CsCeS2 (R-3m): calculated and measured properties

### Lattice constant c
| source | value | notes |
|---|---|---|
| expt. | 23.99 Å | α-NaFeO2 type, X-ray diffraction |
| expt. | 24.025 Å | - |
| PBEsol | 23.81 Å | calculated |

### Lattice constant a
| source | value | notes |
|---|---|---|
| expt. | 4.262 Å | - |
| PBEsol | 4.18 Å | calculated |